DFT results

| formula | symmetry | case | theory | remark | result | measured |
|---|---|---|---|---|---|---|
| Sc2In | - | (10-10) slab, about 9 Å thick, with Hf for the outermost Sc | PBEsol | - | mean nearest-neighbor separation 2.910 angstrom; z_max − z_min of the atomic positions 7.263 angstrom; nearest-neighbor distance between a substituted site and the rest of the film 2.814 angstrom | - |
| rhombohedral MoSTe | R3m | ultrathin sheet, 3 layers | RPBE | - | calculated band gap E_g 0.00 eV | - |
| tetragonal CoNiSi4 | P4/mmm | - | RPBE | - | average DOS within approximately ±0.4 eV of the Fermi level 0.189 states/eV per atom | - |
| rhombohedral ordered Ga0.8Al0.2P0.4As0.6 | R3m | (11-20)-oriented surface, 3.9 Å film | r²SCAN | - | electron affinity (EA) 3.64 eV | - |
| cubic NaCu2 | Fd-3m | Zr dopant on a Na site (Zr_Na), 1 in 8 | PBEsol | - | average DOS within approximately ±0.4 eV of the Fermi level 0.376 states/eV per atom | - |
| cubic MoCo3 | Pm-3m | (111)-oriented surface, 8.2 Å film | r²SCAN | doubtful | calculated band gap E_g 0.00 eV | - |
| orthorhombic ordered Ta1.5Nb1.5W | Pmmm | - | LDA | - | volume 16.7 Å³ per atom | - |
| As2Te3 | C2/m | - | PBE+D3(BJ) | - | avg. interlayer spacing 6.969 angstrom | - |
| orthorhombic TiFe3Co2 | Cmmm | - | AM05 | doubtful | average DOS within approximately ±0.2 eV of the Fermi level 0.796 states/eV per atom; spin polarization near the Fermi level -39.14 %; maximum spin magnetic moment on a single atom 2.380 Bohr magnetons | - |
| corundum V2O3 | R-3c | (0001)-oriented surface, 9.5 Å film | rev-vdW-DF2+U | - | average DOS within approximately ±0.2 eV of the Fermi level 0.386 states/eV per atom; spin polarization near the Fermi level 100 %; maximum spin magnetic moment on a single atom 1.992 Bohr magnetons | - |
| pyrite-type PdSe2 | - | (001)-oriented surface, 9.4 Å film | PBE | - | workfunction 4.85 eV | PdSe2 (puckered pentagonal layered, Pbca): work function = 4.88 eV (film, 20 layers, Kelvin probe force microscopy) |
| rhombohedral ordered GeS0.2Se0.4Te0.4 | R3m | - | PBEsol | doubtful: the gap is so narrow that the bands may be inverted | hole effective mass (harmonic mean over directions) 1.230 m_e | - |
| rhombohedral ordered Ga0.5In0.5N | R-3m | (10-10)-oriented surface, 4.5 Å film | PBE | - | calculated band gap E_g 0.00 eV | Ga0.5In0.5N (alloy, wurtzite, P63mc): band gap = 1.75 eV (film, 295 K, optical absorption) |
| Cd4Te3S | Pm-3m | - | PBEsol | - | volume 25.1 Å³ per atom | - |
| K2MnS2 | Ibam | - | PBE | not the ground state | calculated largest E_g near the Fermi energy 0.979 eV; calculated electronic gap between occupied and empty levels 0.979 eV | - |
| trigonal HfZrNbN3 | P3m1 | (11-20)-oriented surface, 4.8 Å film | PBEsol | - | average DOS within approximately ±0.2 eV of the Fermi level 0.515 states/eV per atom | - |
| rhombohedral MoRh | R-3m | under -1% of biaxial strain in the (0001) plane ({111} on the underlying cubic axes) | PBEsol | - | a-axis length 2.694 angstrom; lattice constant c 13.51 angstrom | - |
| 2H-LiNbS2 | P63/mmc | neutral Nb vacancy, 32-atom cell, from the pure elements | PBE | doubtful: it includes the strain energy of another functional's geometry | formation enthalpy 4.85 eV | - |
| fluorite-type NiSi2 | - | (110)-oriented surface, 3.8 Å film | PBE | - | average DOS within approximately ±0.2 eV of the Fermi level 0.312 states/eV per atom | - |
| orthorhombic TiZr2NbO8 | Pmmm | - | rSCAN | doubtful: it includes the strain energy of another functional's geometry | E_form -3.38 eV per atom | - |
| monoclinic YSc4GaN6 | C2 | - | MACE-MPA-0 (machine-learned potential) | - | E_form -1.53 eV per atom | - |
| tetragonal PtO | - | - | PBEsol | - | a-axis length 3.101 angstrom; lattice constant c 5.266 angstrom; volumetric mass density 13.84 g cm⁻³; mean nearest-neighbor separation 2.034 angstrom; shortest nearest-neighbor distance 2.034 angstrom | a = 3.04, c = 5.33 Å (B17 type), density = 14.1 g/cm³ (tetragonal, 298 K) |
| monoclinic SnSi5Ge6 | Cm | neutral Si vacancy (V_Si) (site 2 of 5), 36-atom cell, from the pure elements | PET-OMat-S (machine-learned potential) | - | formation enthalpy 2.58 eV | - |
| rhombohedral GaAlNAs | R3m | (11-20)-oriented surface, 3.6 Å film | PBEsol | - | mean nearest-neighbor separation 1.972 angstrom; vertical distance between the film's topmost and bottommost nuclei 2.852 angstrom; shortest nearest-neighbor distance 1.819 angstrom | - |